First-principles data

hexagonal C1 Ga2 Mo2 [#194] by rev-vdW-DF2 → computed band gap 0.0 eV [experimental value: band gap 0 eV (metallic, no gap)]
tetragonal Mn4 Ni1 Pt3 [#123], on the lattice of Mn4Co3Ni by HISS → computed band gap 0.0 eV
SrMgZnGa2 [I-4m2] by HISS → computed band gap 0.0 eV
InGa3Sb3As [Pm] by PBE0 → computed band gap 1.2 eV
orthorhombic N1 Ru2 Zr1 [#65] by LAK → computed band gap 0.0 eV
rhombohedral In1 Mg4 Zn2 [#166] by HSEsol → computed band gap 0.0 eV
cubic Ga1 Pt1 [#221] by HSE06 → computed band gap 0.0 eV [experimental value: Ga1 Pt1 (B20, P213): band gap 0 eV (a metal, no gap)]
monoclinic B3 Ga1 In1 P5 [#8] by PBEsol → computed band gap 0.0 eV
tetragonal Hf1 Sb1 Ti1 [#139], on the lattice of TiTaSb by MS2 → computed band gap 0.0 eV
rhombohedral Co1 La2 Sn1 [#160], +1.6% biaxial strain in the (11-20) plane by r2SCAN → computed band gap 0.0 eV
tetragonal SiS2 [I-42d], -0.5% uniaxial strain along [100] by PBEsol → computed band gap 2.9 eV
monoclinic N1 O1 Sb1 [#9] by GW (G0W0@r2SCAN) → computed band gap 3.0 eV
monoclinic S1 Se1 Zr1 [#11], +1.5% biaxial strain in the (100) plane, other dimensions held by HSE06+D3 → computed band gap 1.5 eV [experimental value: unstrained S1 Se1 Zr1 (alloy, P-3m1): band gap 1.32 eV (optical absorption)]
hexagonal Br1 F2 Na1 [#194], -1% uniaxial strain along [0001] by r2SCAN → computed band gap 2.0 eV
orthorhombic Ag1 Na1 Se6 Sr2 Y2 [#38] by r2SCAN0 → computed band gap 3.3 eV
hexagonal C6 Nb1 V1 W4 [#187] by rMS-RPBEl → computed band gap 0.0 eV
tetragonal Ge1 La1 N1 Ru1 [#129] by r2SCAN → computed band gap 0.0 eV
cubic I1 K2 O6 Y1 [#225] by DD-r2SCANH+SOC → computed band gap 5.9 eV
rhombohedral Al2 B1 Ga2 N5 [#160] by r2SCAN-L → computed band gap 2.8 eV
tetragonal Mg1 Pd2 Pt1 [#123], +1% biaxial strain in the (001) plane by r2SCAN → computed band gap 0.0 eV
AgTlTe [Cmcm] by M06-SX → computed band gap 0.9 eV
hexagonal C2 Ge1 Si1 [#187], at 3 GPa by DD-RSH-CAM → computed band gap 2.0 eV
SrHg2Mg2 [I4/mmm] by HSE12s → computed band gap 0.0 eV
Rh5Ge3 [Cmmm], on the lattice of Rh5Sn3 by N12 → computed band gap 0.0 eV [experimental value: unstrained Rh5Ge3 (Pbam): band gap 0 eV (a metal, no gap)]
MnFe2Co3 [P4/mmm], +1.2% biaxial strain in the (110) plane by HISS → computed band gap 0.0 eV
rhombohedral Al5 As4 In2 P3 [#160], -4.5% uniaxial strain along [0001] by HSE06 → computed band gap 1.7 eV
wurtzite boron phosphide by GW (G0W0@HSE06) → computed band gap 1.9 eV [experimental value: BP (F-43m): band gap 2.0 eV (300 K)]
rhombohedral Au1 Bi1 S2 [#166], +1.5% biaxial strain in the (0001) plane by HSE06 → computed band gap 1.1 eV
tetragonal Hf1 Ni2 Pt4 Zr1 [#139] by r2SCAN → computed band gap 0.0 eV
Ba2CuNiO4 [C2/m], -1% biaxial strain in the (001) plane by TASK → computed band gap 0.9 eV
trigonal Al2 Ga1 Ge3 P3 S3 [#157] by HSE06+D3(BJ) → computed band gap 1.3 eV
trigonal Cd1 F6 In1 Mo1 [#149] by LAK → computed band gap 2.1 eV